DFT results

compound  space group  case  theory  remark  result  expt.
Th2PaIr3Pd2  Cmcm  -  PBE  -  atomic volume 20.8 A^3/atom  -
BaAl2O4  Ama2  -  r2SCAN  -  atomic volume 14.8 A^3/atom  BaAl2O4 (P6322): volume = 14.88 Å³/atom (diffraction)
Ba2SrWO6  R-3  -  r2SCAN+rVV10  -  net magnetic moment μ 0.00 μB/atom  -
MgCu2Au5  P4/mmm  -  r2SCAN  -  net magnetic moment μ 0.00 μB/atom  -
AuAsF8  P-1  -  r2SCAN+D4  -  net magnetic moment μ 0.00 μB/atom  -
LiTmAu2  Fm-3m  -  PBE  4f moments left out  net magnetic moment μ 0.00 μB/atom  -
CuHgTeI  Pmma  -  HSE06+D3  -  net magnetic moment μ 0.00 μB/atom  -
Nb2FeCoB2  Pmc21  non-spin-polarized  r2SCAN  -  density 8.19 g/cm^3; energy of cohesion 6.20 eV/atom; total DOS at the Fermi energy 0.79 per eV per atom  -